Simulation summary

crystal, symmetry, case, method, remark, result, experimental value
Ag2TaNbO6, #146, -, DFT-PBE, -, CBM effective mass 0.85 mₑ, -
Ni6BSi2, #189, -, DFT-PBE, -, ρ_calc 7.481 g/cm3; mean nearest-neighbour distance 2.237 Å; lattice parameter a 6.132 Å; c-axis lattice parameter 2.858 Å; avg. 1NN shell distance (Ni site) 2.421 Å, "a = 6.105, c = 2.875 Å (Fe2P type (C22))"
SnSi4C5, #119, under an applied pressure of 5 GPa, DFT-PBEsol, -, lattice parameter a 3.144 Å; c-axis lattice parameter 22.36 Å; ρ_calc 4.372 g/cm3; mean nearest-neighbour distance 1.907 Å; minimum first-shell distance around Si 1.874 Å; longest Si–neighbour distance in the first coordination sphere 1.896 Å, -
ReHfTe4, P3m1, -, rev-vdW-DF2, -, magnetic moment per atom 0.16 μ_B/atom, -
Co3Ni, #187, -, DFT-PBEsol, -, ρ_calc 9.443 g/cm3; mean nearest-neighbour distance 2.434 Å; lattice parameter a 2.454 Å; c-axis lattice parameter 7.940 Å; smallest separation between any nickel atom and another atom 2.448 Å, -
In2GaAlN4, #7, (001) in-plane biaxial strain of -1.6%, DFT-PBEsol, -, lattice parameter a 5.627 Å; cell parameter along the b axis 6.578 Å; c-axis lattice parameter 5.752 Å; ρ_calc 6.271 g/cm3; mean nearest-neighbour distance 1.957 Å; minimum first-shell distance around N 1.881 Å, -
Hf2N2S, P-3m1, -, DFT (r2SCAN), -, incompressibility 182 GPa, -
gallium(III) arsenide (GaAs), -, -, DFT-PBEsol, -, ρ_calc 5.293 g/cm3; mean nearest-neighbour distance 2.452 Å; lattice parameter a 5.662 Å; mean distance between the arsenic site and the 4 closest atoms 2.452 Å, "density = 5.32 g/cm³ (cubic, 298 K), a = 5.653 Å (zincblende, table headed low temperature)"
SnSiC2, P3m1, -, PET-MAD-S 1.6 (machine-learned potential), -, cell volume per atom 13.2 Å^3/atom, -
FeCo3PdNi3, #115, uniaxial strain ∥ [001]: +1.2%, PW91, -, computed VBM–CBM gap 0.00 eV, -
WC-type NbN, P-6m2, -, DFT (LDA), -, DOS within ~0.2 eV of E_F 0.120 states/eV per atom, -
Si2GeSn, #115, (001) in-plane biaxial strain of +2.4%, DFT-PBE, -, strain energy 9.656 meV per atom; mean biaxial stress (tension positive) 2.480 GPa, -
FeCoNi, #156, (0001) in-plane biaxial strain of +0.5%, DFT (LDA), -, DOS within ~0.2 eV of E_F 1.298 states/eV per atom; mean magnitude of the group velocity on the Fermi surface 2.333 10⁵ m/s; spin polarization near E_F -67.78 %; largest local spin magnetic moment μ_spin 2.469 μB, -
B2 CoAl, Pm-3m, -, MS2, -, DOS within ~0.2 eV of E_F 0.317 states/eV per atom; mean magnitude of the group velocity on the Fermi surface 2.723 10⁵ m/s, -
HfSnS2Se2, -, "sheet, -1.5% uniaxial strain in its plane, at right angles to a shortest lattice vector", PBE+SOC, doubtful, WF 5.81 eV, -
titanium diselenide (TiSe2), #137, under an applied pressure of 4 GPa, DFT-PBE, -, cell volume per atom 20.7 Å^3/atom, TiSe2 (P-3m1) at ambient pressure: volume = 21.60 Å³/atom (diffraction)
Fe3CoNi2, #123, (001) in-plane biaxial strain of +2%, DFT-PBE, -, DOS within ~0.2 eV of E_F 0.910 states/eV per atom; spin polarization near E_F -64.41 %; largest local spin magnetic moment μ_spin 2.713 μB; strain energy 4.737 meV per atom; mean biaxial stress (tension positive) 2.686 GPa, -
CdZn3Se3Te, Cm, -1.2% uniaxial strain along [010], DFT-PBE, -, computed VBM–CBM gap 0.18 eV, -
MnZnTe2, #8, -, PBEsol+U, -, largest local spin magnetic moment μ_spin 4.460 μB, -
Ba2BiNbO6, #123, under an applied pressure of 7.5 GPa, DFT-PBEsol, -, cell volume per atom 14.8 Å^3/atom, -
Ti3WSi8, #38, uniaxial strain ∥ [100]: +2%, DFT (r2SCAN), -, cell volume per atom 14.2 Å^3/atom, -
NiO8Cl2, -, isolated sheet, DFT (r2SCAN), -, CBM depth below vacuum 5.63 eV, -
ZrMo3Fe3Si6, #35, -, PET-OMat-S (machine-learned potential), not the ground state, cell volume per atom 14.3 Å^3/atom, -
Ag5CuSn2, #25, under +6.75% shear between [010] and [100], PBE+D3, -, DOS within ~0.2 eV of E_F 0.288 states/eV per atom, -
GaAlN2, #31, -, DFT (r2SCAN), doubtful: it includes the strain energy of another functional's geometry, formation energy from the elements -1.10 eV per atom, -
Tl2Ga2SSe3, P3m1, -, optB88-vdW, -, formation energy from the elements -0.37 eV per atom, -
Ba2PSbO6, #225, -, DFT (LDA), -, ρ_calc 6.784 g/cm3; mean nearest-neighbour distance 2.017 Å; lattice parameter a 8.002 Å; mean distance between the oxygen site and the 2 closest atoms 2.001 Å, -
Ta2WSi3, Cmcm, -, PET-OMat-S (machine-learned potential), -, cell volume per atom 16.3 Å^3/atom, -
AlMoN2, #166, -, PET-MAD-S 1.6 (machine-learned potential), -, cell volume per atom 9.0 Å^3/atom, -
K2TaNbO6, P4mm, -2% biaxial strain in the (001) plane, HSE06@PBE, -, "computed direct gap E_g,dir 4.444 eV", -
Au6InSn, #123, -, DFT-PBE, doubtful, cell volume per atom 19.3 Å^3/atom, -
AuCuSn8, C222, +0.5% biaxial strain in the (001) plane, optB88-vdW, -, DOS within ~0.2 eV of E_F 0.465 states/eV per atom; strain energy 0.401 meV per atom; mean biaxial stress (tension positive) 0.466 GPa, -